{"formula": "Cu2CdSiTe4", "sg": "Fmm2", "xc": "HSE06 hybrid DFT", "cell volume per atom [Å³/atom]": 28.2}
{"formula": "Hg2Zn3S3Te2", "sg": "#8", "xc": "HSE06 hybrid DFT", "cell volume per atom [Å³/atom]": 25.6}
{"formula": "KZrF5", "sg": "#71", "xc": "r2SCAN meta-GGA", "cell volume per atom [Å³/atom]": 20.2, "measured": "KZrF5 (P-1): volume 13.64 Å³/atom (293 K, diffraction)"}
{"formula": "NbCo2Ni", "sg": "#166", "xc": "SevenNet-l3i5 (machine-learned potential)", "cell volume per atom [Å³/atom]": 12.1}
{"formula": "Ti2In3Al3", "sg": "#47", "xc": "DFT (PBEsol)", "cell volume per atom [Å³/atom]": 17.9}
{"formula": "MgMnRhPt", "sg": "#216", "xc": "MACE-MPA-0 (machine-learned potential)", "cell volume per atom [Å³/atom]": 14.9}
{"formula": "MgPt8", "sg": "I4/mmm", "xc": "r2SCAN meta-GGA", "cell volume per atom [Å³/atom]": 15.2}
{"formula": "ScAgTe2", "sg": "#164", "xc": "DFT (PBEsol)", "cell volume per atom [Å³/atom]": 25.1}
{"formula": "CdRh4Zn2Ge", "sg": "P4/mmm", "xc": "HSE12s", "cell volume per atom [Å³/atom]": 14.0}
{"formula": "V2Ga", "sg": "Fmmm", "xc": "r2SCAN meta-GGA", "cell volume per atom [Å³/atom]": 13.7}
{"formula": "Ta11Ru", "sg": "#71", "xc": "r2SCAN meta-GGA", "cell volume per atom [Å³/atom]": 17.6}
{"formula": "BaCaNi", "sg": "#11", "xc": "r2SCAN meta-GGA", "cell volume per atom [Å³/atom]": 35.3}
{"formula": "As2Sb2Te3", "sg": "#12", "xc": "rVV10", "cell volume per atom [Å³/atom]": 30.4}
{"formula": "In6TeS2Se3", "sg": "#8", "xc": "PET-OMAD-S+D3(BJ) (machine-learned potential)", "cell volume per atom [Å³/atom]": 27.4}
{"formula": "MgYCu4", "sg": "#216", "xc": "r2SCAN meta-GGA", "cell volume per atom [Å³/atom]": 15.4}
{"formula": "DyIr2Si2", "sg": "I4/mmm", "xc": "r2SCAN meta-GGA", "cell volume per atom [Å³/atom]": 16.5}
{"formula": "BaSb2AlGaO7", "sg": "#146", "xc": "DFT (PBEsol)", "cell volume per atom [Å³/atom]": 17.5}
{"formula": "Co2Pt2Ni5", "sg": "C2/m", "xc": "HSE06 hybrid DFT", "remark": "doubtful: it relaxed to a cell whose proportions differ from the given one's by over 8%", "cell volume per atom [Å³/atom]": 12.7}
{"formula": "YCuOSe", "sg": "P4/nmm", "xc": "DFT (PBEsol)", "cell volume per atom [Å³/atom]": 15.8}
{"formula": "YbAu3", "sg": "Pmmn", "xc": "r2SCAN meta-GGA", "cell volume per atom [Å³/atom]": 19.0, "measured": "volume 18.70 Å³/atom (diffraction)"}
{"formula": "InAl3P3Sb", "sg": "#8", "xc": "PET-OMAD-S (machine-learned potential)", "cell volume per atom [Å³/atom]": 23.6}
{"formula": "MoBiO4", "sg": "#30", "xc": "DFT (PBEsol)", "cell volume per atom [Å³/atom]": 13.0}
{"formula": "Li3MoO3F3", "sg": "#146", "xc": "PBEsol0", "cell volume per atom [Å³/atom]": 9.9}
{"formula": "Sr4SnS5", "sg": "#87", "xc": "PET-OMat-S (machine-learned potential)", "cell volume per atom [Å³/atom]": 27.4}
{"formula": "Ca3As2P", "sg": "#189", "xc": "HSE06 hybrid DFT", "cell volume per atom [Å³/atom]": 25.6}
{"formula": "Mo4AlSi3Ge4", "sg": "#44", "xc": "PET-MAD-S 1.6 (machine-learned potential)", "cell volume per atom [Å³/atom]": 14.3}
{"formula": "LuCu2O4", "sg": "#88", "xc": "DFT (PBEsol)", "cell volume per atom [Å³/atom]": 10.4}
{"formula": "NiAs-type AlP", "xc": "DFT (PBEsol)", "cell volume per atom [Å³/atom]": 15.9}
{"formula": "VFe2Pb3", "sg": "#65", "xc": "r2SCAN meta-GGA", "cell volume per atom [Å³/atom]": 21.0}
{"formula": "MgNi3", "sg": "P63/mmc", "xc": "EAM (force field)", "remark": "doubtful: it relaxed to a cell whose proportions differ from the given one's by over 8%", "cell volume per atom [Å³/atom]": 14.9}
{"formula": "Ba5Mg", "sg": "#12", "xc": "DFT (PBEsol)", "cell volume per atom [Å³/atom]": 51.4}
{"formula": "KCNSe", "sg": "#57", "xc": "DFT (PBEsol)", "cell volume per atom [Å³/atom]": 22.1}